First-principles data

r²SCAN run on RhIn3 (P42/mnm) finished: elastic shear modulus = 49 GPa, elastic modulus (E) = 125 GPa
GGA-PBEsol run on Ba2Bi (I4/mmm) finished: total magnetic moment per atom = 0.0 Bohr magnetons per atom
GGA-PBEsol run on Ta11Ru4 (P42/mnm) finished: bulk modulus B_0 = 247 GPa
the study of a defect in DD-RSH-CAM (with r2SCAN's lattice and size correction) run on InGa3O6 (P-1), interstitial O finished: DD-RSH-CAM donor ionization energy = 2.36 eV, defect acceptor ionization energy E_A − E_V from DD-RSH-CAM = 3.84 eV, distance of the deepest charge transition level from the closer band edge, calculated with DD-RSH-CAM = 2.36 eV
r²SCAN run on Sr2InOsO6 (P21/c) finished: OH* binding free energy ΔG_OH = -0.35 eV, OER overpotential = 1.95 V, ΔG_O* − ΔG_OH* = 0.13 eV, absolute difference between 1.6 eV and the free energy change of the OH-to-O step = 1.47 eV
r2SCAN+rVV10 run on KInSe2 (I-42d), (211) face finished: surface energy per unit area = 0.5 J/m²
r2SCANh run on CaVO2 (R-3m) finished: total magnetic moment per atom = 0.0 Bohr magnetons per atom
r²SCAN run on Sc2TiO5 (Cmc21) finished: density ρ = 3.63 g/cm^3, decomposition energy (negative if stable) = -6 meV atom⁻¹, atomization energy per atom = 7.02 eV/atom
HSE run on Sr3Ga2O6 (P21) finished: theoretical band gap E_g = 4.7 eV
r2SCAN+U run on SrCo2(AsO4)2 (P-1), V_O^{0} center finished: ΔM_tot per vacancy = 0.00 μB
r2SCAN+rVV10 run on BiAlS3 (Ama2) finished: theoretical band gap E_g = 2.3 eV
r2SCAN+rVV10 run on CdGa4As4S (R3m), V_S^{0} center, S-rich finished: E_form = 2.8 eV
r²SCAN run on ScZr3Co2 (Cmme) finished: formation energy = -0.1 eV/atom
r2SCAN+rVV10 run on In3GaSb4 (P-43m), (110) surface finished: electron affinity at the semilocal level = 4.33 eV, E_vac − E_VBM (semilocal DFT) = 4.66 eV
r2SCAN+rVV10 run on MgCdTe2 (R3m) finished: atomic volume = 34 Å³/atom
r²SCAN run on CuZn15Sn16Sb32 (P-4) (remark: metallic, and in good metals electrons carry most of the heat) finished: Debye sound velocity = 2.29 km/s, maximum sound velocity over all directions = 3.99 km/s, speed of the slowest acoustic mode in its slowest direction = 1.67 km/s, polycrystalline acoustic impedance = 21.3 MRayl, minimum lattice thermal conductivity at 300 K (Cahill model) = 0.43 W m-1 K-1
r²SCAN run on BaMg11Al (C2/m) finished: density ρ = 2.24 g/cm^3, decomposition energy (negative if stable) = 11 meV atom⁻¹, atomization energy per atom = 1.94 eV/atom, N(E_F) = 0.40 per eV per atom
r2SCAN+rVV10 run on RbInH2 (Cmcm) finished: elastic shear modulus = 9 GPa, elastic modulus (E) = 23 GPa
r²SCAN run on HfRu3B (Pm-3m) finished: theoretical band gap E_g = 0.0 eV
r2SCAN+rVV10 run on Ba2SnSb3 (Pnma) finished: elastic shear modulus = 16 GPa, elastic modulus (E) = 40 GPa
GGA-PBEsol run on ScNi (Pm-3m) finished: elastic shear modulus = 50 GPa, elastic modulus (E) = 132 GPa
r²SCAN run on MgNb2Al4 (I4/mmm) finished: total magnetic moment per atom = 0.0 Bohr magnetons per atom
r2SCANh run on Bi17In6GaO36 (P1) finished: total magnetic moment per atom = 0.0 Bohr magnetons per atom
r²SCAN run on Sr3Ta2O8 (C2/c) finished: elastic shear modulus = 39 GPa, elastic modulus (E) = 103 GPa
r2SCAN+rVV10 run on TlAgTe2 (P4/nmm) finished: formation energy = -0.2 eV/atom [experiment: TlAgTe2 (I-4m2): formation enthalpy = -62.1 kJ/mol, or -0.1609 eV/atom (298 K, EMF)]
r²SCAN run on Sc3Pd4In (Im-3m) finished: theoretical band gap E_g = 0.0 eV
r2SCAN+rVV10 run on In24RhAs7Se24 (Cm) finished: bulk modulus B_0 = 34 GPa
r²SCAN run on CaPb(BO3)2 (R-3) finished: electronic dielectric permittivity ε_el (r2SCAN meta-GGA) = 3.68
r²SCAN run on Ta3Ni4 (I4/mmm), (001) face (remark: on the second side of (001), next to Ni) finished: activation barrier E_a for dissociative adsorption of CH4(g) calculated with the r2SCAN functional = 0.722 eV, r2SCAN saddle-point energy for CH4 dissociation = 0.72 eV
r2SCAN+rVV10 run on HgCd2TeSe2 (Cmc21) finished: elastic shear modulus = 13 GPa, elastic modulus (E) = 37 GPa
r²SCAN run on Ti5Ir (Cmmm) finished: density ρ = 7.36 g/cm^3, decomposition energy (negative if stable) = 51 meV atom⁻¹, atomization energy per atom = 5.45 eV/atom, N(E_F) = 0.84 per eV per atom
r2SCAN+rVV10 run on La3GaO6 (Cmc21) finished: theoretical band gap E_g = 4.4 eV